Simulation summary

Task: estimate the SCAN result for In2NSb [P-4m2].
Answer: theoretical electronic band gap 0.00 eV

Q: What does WC give for hexagonal CuNi2Pt [P-6m2, No. 187]?
A: The magnetic moment per atom is 0.33 μB/atom.

Task: estimate the PBEsol result for a two-dimensional crystal of S4SbSnY (on the lattice of ScSnSbS4) (remark: doubtful).
Answer: valence band maximum below the vacuum level 5.30 eV

Q: What does PBE give for rhombohedral LaAlO3 [R-3c] (-0.8% biaxial strain in the (0001) plane)?
A: The strain perpendicular to the (0001) plane is 0.367 %.

Task: estimate the HSE06@PBE result for tetragonal KMgN2Y [P-4m2, No. 115] (at 4 GPa).
Answer: theoretical electronic band gap 2.35 eV

Task: estimate the SevenNet-0 (machine-learned potential) result for rhombohedral CuW [R-3m, No. 166].
Answer: formation energy from the elements 0.28 eV per atom

Task: estimate the AM05 result for antifluorite Mg2Pb (on the lattice of Mg2Sn).
Answer: theoretical electronic band gap 0.00 eV

Q: What does rSCAN give for tetragonal AsIn2P [P-4m2, No. 115]?
A: The theoretical electronic band gap is 0.29 eV.

Task: estimate the r²SCAN result for InAlPSb [R3m].
Answer: cell length a 4.277 Å, c 20.82 Å, crystal density 4.449 g/cm3, mean nearest-neighbour (NN) spacing 2.490 Å, smallest first-neighbour distance of phosphorus 2.359 Å and longest center-to-vertex distance in the P coordination polyhedron 2.601 Å

Task: estimate the PBEsol result for orthorhombic NbSi4Ti3 [Pmmm, No. 47] (-1.2% biaxial strain in the (001) plane).
Answer: longest center-to-vertex distance in the Si coordination polyhedron 2.890 Å and strain perpendicular to the (001) plane 1.190 %

Task: estimate the PBE result for tetragonal C2NbSc [P4/mmm, No. 123].
Answer: frequency of the lowest Γ-point optical mode (negative values denote imaginary frequencies) 181.5 cm-1

Q: What does PBE give for thortveitite (O7Sc2Si2) [C2/m, No. 12] (+3% biaxial strain in the (001) plane, other dimensions held)?
A: The average electron effective mass is 2.25 m0.

Task: estimate the TPSS result for trigonal As3Ga4P [P3m1, No. 156].
Answer: theoretical direct band gap 0.581 eV
As measured, As3Ga4P (alloy, F-43m) has a band gap of 1.72 eV (film, photoluminescence).

Task: estimate the r²SCAN result for tetragonal AuPd [I4/mmm, No. 139].
Answer: volume 16.2 Å3/atom

Q: What does LDA give for rhombohedral Al3Ir [R-3m, No. 166]?
A: The theoretical electronic band gap is 0.00 eV.

Q: What does MACE-MPA-0 (machine-learned potential) give for tetragonal Mg4SSeTe2 [P-42m, No. 111] (+1% biaxial strain in the (001) plane, other dimensions held)?
A: The energy difference ΔE with respect to the unstrained lattice is 1.715 meV/atom and the ⟨σ_∥⟩ (tension positive) is 0.910 GPa.

Task: estimate the PBE+D3(BJ) result for monoclinic Br3Cl3Cs2PbSn [Pm, No. 6] (at 1.5 GPa).
Answer: volume 34.4 Å3/atom

Q: What does PBE give for tetragonal O8OsSb2Ta [I-4, No. 82] (remark: doubtful)?
A: The magnetic moment per atom is 0.07 μB/atom.

Q: What does PBEsol give for CoPtNi [Imm2]?
A: The N(E) within ~0.2 eV of E_F is 0.953 states/eV per atom, the avg. Fermi velocity v_F is 3.225 10⁵ m/s, the spin polarisation in the vicinity of the Fermi level is -60.37 % and the maximum site-projected spin moment is 1.825 μB.

Task: estimate the MACE-MPA-0 (machine-learned potential) result for rhombohedral CoO6RuV2 [R3, No. 146] (+2% biaxial strain in the (0001) plane).
Answer: volume 10.7 Å3/atom

Task: estimate the LDA result for a two-dimensional crystal of Sb2SeTe2 (remark: doubtful).
Answer: electron affinity (EA) 4.75 eV

Q: What does MACE-MPA-0 (machine-learned potential) give for LaLuO3 [P21/m]?
A: The volume is 14.6 Å3/atom.

Q: What does PBEsol give for rock-salt HfN (at 6 GPa)?
A: The cell length a is 4.467 Å, the crystal density is 14.34 g/cm3, the mean nearest-neighbour (NN) spacing is 2.234 Å, the smallest first-neighbour distance of nitrogen is 2.234 Å, the longest center-to-vertex distance in the N coordination polyhedron is 2.234 Å and the volume change is -1.981 %.
Experimentally, HfN (Fm-3m) at ambient pressure has a density of 14 g/cm³. Experimentally, HfN (cubic, Fm-3m) at ambient pressure has a = 4.526 Å.

Task: estimate the PBE result for Ga5PAs4 [R3m].
Answer: direction-averaged hole mass m_h (harmonic mean) 0.100 m0

Task: estimate the PBEsol result for tetragonal AlCo2Mn [I4/mmm, No. 139] (remark: doubtful).
Answer: magnetic moment per atom 0.00 μB/atom
In the lab, AlCo2Mn (Fm-3m) shows a saturation moment per atom of 1 μB.

Q: What does PBE give for orthorhombic B2Fe3Pt [Fmm2, No. 42] (remark: doubtful: it includes the strain energy of another functional's geometry)?
A: The formation energy from the elements is -0.18 eV per atom.

Q: What does r²SCAN give for cubic O6RuSn2Ta [Fm-3m, No. 225]?
A: The N(E) within ~0.2 eV of E_F is 0.279 states/eV per atom, the spin polarisation in the vicinity of the Fermi level is -99.49 % and the maximum site-projected spin moment is 0.783 μB.

Task: estimate the LDA result for tetragonal Au6CoSi [P4/mmm, No. 123].
Answer: theoretical electronic band gap 0.00 eV

Q: What does PBEsol give for tetragonal BaHf2O6Sn [P4/mmm, No. 123]?
A: The crystal density is 8.386 g/cm3, the mean nearest-neighbour (NN) spacing is 2.226 Å, the cell length a is 4.126 Å, the c is 8.246 Å and the average nearest-neighbor distance at the 12-coordinate Sn site is 2.907 Å.

Q: What does PBE give for beta-N4Si3 (+2.4% uniaxial strain along [0001])?
A: The mean ε_trans is -0.433 %.

Q: What does LDA give for orthorhombic B3GaN2P2 [Pmm2, No. 25]?
A: The direction-averaged hole mass m_h (harmonic mean) is 0.408 m0.

Task: estimate the TPSS result for TaNbSb2O10 [Pm] (-1.2% biaxial strain in the (001) plane).
Answer: theoretical direct band gap 2.129 eV